compound; space group; method; calculated band gap [eV]; lab value
Hg2CdTe2Se; Cmc21; r²SCAN+rVV10; 0.00; -
K2Zr(BO3)2; R-3m; HSE06; 5.30; -
MgCd2Te3; I-4m2; G0W0 with spin-orbit coupling; 2.19; -
TaSi15B8P8; C2; HSE06; 0.55; -
double perovskite Ba2YSbO6; Fm-3m; evGW0; 6.69; -
NbGe38Sb7I8; R3; HSEsol; 1.17; -
MgSnN2; R-3m; HSE06; 3.15; MgSnN2 (alloy, Fm-3m): band gap = 2.3 eV
CaPbTe2; R-3m; HSE06; 2.04; -
Sc6IrTe2; P-62m; r²SCAN; 0.00; -
Sr7Mn6O19; C2/m; HSE06; 3.74; -
SrCu2GeS4; I-42m; r²SCAN; 1.13; SrCu2GeS4 (trigonal): band gap = 2.8 eV
ZnSiF6; R-3; DD-r²SCANH with spin-orbit coupling; 12.73; -
SrAl2S4; Cccm; an optimally tuned hybrid with spin-orbit coupling; 6.01; -
Cu2AlBS4; I-4; HSE06; 2.98; -
WSi8As7S8; P1; HSE06; 1.50; -
Bi6MoO12; R-3; HSE06; 2.70; -